First-principles data

formula & symmetry & case & method & remark & result & experiment \\
\hline
cubic VCu$_3$ intermetallic & Pm-3m & - & SevenNet-l3i5 (machine-learned potential) & - & volume per atom 12.6 A^3/atom & - \\
orthorhombic rubidium copper iodide (Rb$_3$CuI$_2$) & Immm & +1% biaxial strain in the (001) plane & HSE06 & - & computed minimum direct band gap 2.736 eV; energy difference ΔE with respect to the unstrained lattice 0.485 meV/atom; mean in-plane stress σ$_∥$ (positive = tensile) 0.151 GPa & - \\
tetragonal barium ruthenium arsenide (BaRuAs) & P4/nmm & - & MACE-MPA-0 (machine-learned potential) & - & volume per atom 28.9 A^3/atom & - \\
tetragonal RbHI$_2$ & I4/mcm & - & r²SCAN+D3(BJ)-ATM & - & volume per atom 36.9 A^3/atom & - \\
rhombohedral Na$_2$ScO$_6$Br & R-3 & - & HSE06 & - & volume per atom 10.8 A^3/atom & - \\
tetragonal calcium gold silicide (CaAuSi$_3$) & I4mm & - & r2SCAN & - & formation energy -0.33 eV/atom & - \\
rhombohedral Sn$_3$PtS$_7$Te & R3m & - & r²SCAN+rVV10 & - & formation energy -0.50 eV/atom & - \\
monoclinic cesium gold oxide (CsAuO$_2$) & C2/m & - & PBEsol & - & hole effective mass (harmonic mean over directions) 1.292 m0; median ħω of optical transitions 5.927 eV & - \\
trigonal Ti$_2$V$_3$S$_4$Se$_6$ & P3m1 & on the lattice of Ti2Sn3S4Se6 & HSE03 & - & net magnetization 0.20 μB per atom & - \\
tetragonal MgHgSiGeAs$_4$ & I-4 & - & r2SCAN & - & average electron effective mass 0.06 m0 & - \\
hexagonal close-packed Ni & - & +1.5% shear strain between [1-100] and [11-20] & PBEsol & - & net magnetization 0.65 μB per atom & unstrained Ni (Fm-3m): saturation moment per atom 0.6 μB (bulk) \\
tetragonal Mg$_4$AuIn intermetallic & I422 & - & SCAN & - & formation energy -0.36 eV/atom & - \\
monoclinic Sn$_2$Pb$_2$S$_3$Se & Cm & - & WC & doubtful: it includes the strain energy of another functional's geometry & formation energy -0.50 eV/atom & - \\
cubic Nb$_6$IrAl intermetallic & Pm-3 & - & r²SCAN+SOC & - & mean density of states in a window of roughly ±0.2 eV centred on E$_F$ 0.814 states/eV per atom & - \\
monoclinic SrGeP$_2$O$_8$ & C2/m & -0.5% uniaxial strain along [010] & HSE06 & - & computed band-gap energy 6.50 eV & - \\
tetragonal zirconium gallium germanide (ZrGa$_2$Ge) & P4/mmm & - & LDA & doubtful & average band velocity magnitude at E$_F$ 6.914 10⁵ m/s & - \\
monoclinic FePt$_2$ intermetallic & C2/m & - & HSEsol & - & computed band-gap energy 0.00 eV & - \\
hexagonal tungsten molybdenum sulfide (WMoS$_4$) & P-6m2 & -2% uniaxial strain along [11-20] & BEEF-vdW & without LO-TO splitting & maximum zone-center phonon frequency (no LO-TO splitting) 458 cm^-1 & - \\
Al3GaInP5 & Imm2 & +0.5% biaxial strain in the (001) plane & rMS-RPBEl & - & computed minimum direct band gap 1.809 eV & - \\
orthorhombic cesium thallium chloride (Cs$_2$TlCl$_3$) & Immm & +0.75% biaxial strain in the (001) plane & HSE06 & - & longest center-to-vertex distance in the Cs coordination polyhedron 3.550 angstrom; lattice strain Δd/d$_0$ of the (001) planes -0.649 % & - \\
CaSnN2O8 & C2/m & - & MACE-MPA-0 (machine-learned potential) & doubtful: the cell is unstable against strain in DFT & K$_0$ 83 GPa & - \\
cubic lithium antimonide (Li$_3$Sb) & Pm-3n & - & LDA & - & volume per atom 16.8 A^3/atom & Li3Sb (Fm-3m): volume 17.64 Å³/atom (diffraction) \\
rhombohedral strontium calcium sulfide (SrCaS$_2$) & R-3m & - & r2SCAN & - & volume per atom 25.3 A^3/atom & - \\
Mg3ZnO4 & Pmm2 & +3% biaxial strain in the (001) plane & WC & - & computed band-gap energy 1.82 eV & - \\